## Re3Se2Te6W in P3m1
optB88-vdW results
N(E) within ~0.4 eV of E_F: 0.632 states/eV per atom
spin polarization near E_F: 16.09 %
highest spin magnetic moment among all atomic sites: 0.685 μB

## AlCdInO4 in R3m
PBEsol results
calculated E_gap: 1.00 eV

## BiRbTe2 in P63/mmc
PBE results
remark: without LO-TO splitting
ω_max(Γ): 133 cm⁻¹

## C4Ge4Si5Sn3 in P3m1, at 2.5 GPa
r2SCAN results
V/N: 17.3 A^3/atom

## HMg2P in P-6m2, at 6 GPa
r2SCAN results
lattice parameter a: 4.133 Å
cell parameter along the c axis: 4.732 Å
density: 1.912 g/cm3
⟨d_NN⟩: 2.366 Å
mean bond length between the Mg site and its 5 nearest neighbours: 2.378 Å

## Mn3OSn in R-3m
LDA results
net spin moment: 0.00 Bohr magnetons per atom

## orthorhombic platinum monosilicide in Pnma, +1.2% biaxial strain in the (001) plane
MACE-MPA-0 (machine-learned potential) results
V/N: 15.3 A^3/atom
experiment: unstrained PtSi (Pnma): volume = 14.95 Å³/atom (diffraction)

## Ti2TaCo3 in Cm
r2SCAN results
remark: doubtful: it includes the strain energy of another functional's geometry
heat of formation: -0.04 eV/atom

## tin(IV) oxide in C2221
r2SCAN results
remark: doubtful
directionally averaged hole effective mass (harmonic mean): 6.643 mₑ

## ordered InP0.5Sb0.5 in R3m
PBEsol results
wavenumber of the lowest-lying optical phonon at the Brillouin zone centre (negative if imaginary): 26.60 cm⁻¹

## GeN4SiZr in Pm
LDA results
electron effective mass m*: 0.43 mₑ

## ReS2Se2Ti, two-dimensional crystal
LDA results
remark: doubtful
WF: 5.95 eV